Calculated properties

At the LDA level, Li3OCl (space group Pm-3m) shows a mean atomic volume of 11 Å³/atom.
According to SevenNet-0 (machine-learned potential), CuAsF4 (space group R-3m) (remark: without LO-TO splitting) has a maximum zone-center phonon frequency (no LO-TO splitting) of 306 cm-1.
At the GW (G0W0 from PBEsol) level, K2SeBr6 (space group Fm-3m) shows a calculated band gap of 2.9 eV.
At the PBE+D3(BJ) level, BiTe (space group P-3m1) (under biaxial strain of -1.5% in the (0001) plane) shows an a of 4.351 Å, a unit cell dimension c of 24.18 Å, a theoretical density of 8.456 g/cc, a mean nearest-neighbour distance of 3.085 Å, a min. Te–1NN distance of 3.057 Å and a largest Te–ligand distance in the first coordination shell of 3.233 Å. As measured, unstrained BiTe (P-3m1) has a = 6.47 Å (298 K). As measured, unstrained BiTe (tsumoite, hexagonal, P-3m1) has a density of 8.16 g/cm³.
At the GFN1-xTB (tight binding) level, GeSi3C3Sn (space group P3m1) (at p = 4 GPa) shows a calculated band gap of 0.0 eV.
At the r2SCAN level, CdSc2Te4 (space group I-4) shows a ΔHf of -1.0 eV per atom.
At the PBE0 level, Sc2PbS4 (space group Pnma) (under biaxial strain of +2.4% in the (001) plane) shows a calculated band gap of 3.2 eV.
At the PET-OMat-S (machine-learned potential) level, ordered Ga0.8Al0.2P0.8As0.2 (space group Imm2) (under biaxial strain of -1.6% in the (001) plane) shows a mean atomic volume of 21 Å³/atom.
According to LDA, Mg2ZnO3 (space group I4/mmm) (remark: without LO-TO splitting) has a maximum zone-center phonon frequency (no LO-TO splitting) of 573 cm-1.
At the PET-OMat-S (machine-learned potential) level, LaFeO3 (space group Pnma) (+0.75% biaxial strain in the (010) plane) shows a mean atomic volume of 13 Å³/atom. Experimentally, unstrained LaFeO3 (Pnma) has a volume of 12.14 Å³/atom (275 K, diffraction).
According to r2SCAN, Ca4CI4 (space group I4/mmm) (at p = 4.5 GPa) has a relative volume change of -9.495 %.
At the LDA level, an atomically thin sheet of NiO (isotropic in-plane strain of -1%) shows an electronic DOS in a window of about ±0.2 eV centered on the Fermi energy of 1.047 states/eV per atom, a spin polarization near EF of -21.13 % and a maximum atom-resolved spin moment of 0.607 μ_B.
According to PBEsol, ZrNbMo2N4 (space group P2/m) (biaxially strained by +1.5% in the (001) plane, cell otherwise fixed) has an electronic DOS in a window of about ±0.2 eV centered on the Fermi energy of 0.340 states/eV per atom, a strain energy Es of 10.46 meV atom⁻¹ and a direction-averaged in-plane stress σip (positive for tension) of 10.22 GPa.
At the SCAN level, TaNiGe2 (space group I4/mmm) shows a mean atomic volume of 14 Å³/atom.
According to PBEsol, HfSiN2O (space group Cm) has a mean atomic volume of 14 Å³/atom.
At the r2SCAN+rVV10 level, SrZr3O6 (space group P4/mmm) shows a mean atomic volume of 14 Å³/atom.
At the PBE level, InCuSe (space group Cmme) shows a N(EF) of 0.194 states/eV per atom.
According to SevenNet-0 (machine-learned potential), Li2NbBiO6 (space group R3) has a Hill-averaged shear modulus GH of 23.31 GPa, an aggregate Young's modulus Y (VRH) of 62.34 GPa, an elastic constant C11 of 143.8 GPa, an elastic constant C12 of 72.62 GPa, an elastic constant C13 of 21.64 GPa and an elastic constant C33 of 90.57 GPa.
At the PET-OMAD-S (machine-learned potential) level, an atomically thin sheet of MoSeTe (+2.4% in-plane uniaxial strain perpendicular to the shortest lattice vector, other dimensions fixed) shows a strain energy Es of 5.375 meV atom⁻¹ and a 2D uniaxial stress σ (positive in tension) of 2.125 N/m.
At the HSE06 level, Sc2Ti2S7 (space group C2/m) shows a calculated minimum direct band gap of 1.437 eV.
At the GFN1-xTB (tight binding) level, 27R-SiC (space group R3m) (+0.5% biaxial strain in the (0001) plane) shows a directional harmonic mean hole mass ⟨1/mh*⟩⁻¹ of 0.926 mₑ. In experiments on unstrained SiC (4H, P63mc), the hole mass is 1 m_e (300 K).
According to rev-vdW-DF2, Ga4B2N3P3 (space group P3m1) (on the lattice of Al4B2N3P3) has an electronic DOS in a window of about ±0.4 eV centered on the Fermi energy of 0.153 states/eV per atom.
At the LDA level, α-GeS shows a mean atomic volume of 19 Å³/atom. Experimentally, it has a volume of 20.48 Å³/atom (diffraction).
At the r2SCAN level, Ti3MoN2 (space group C2) shows a calculated band gap of 0.0 eV.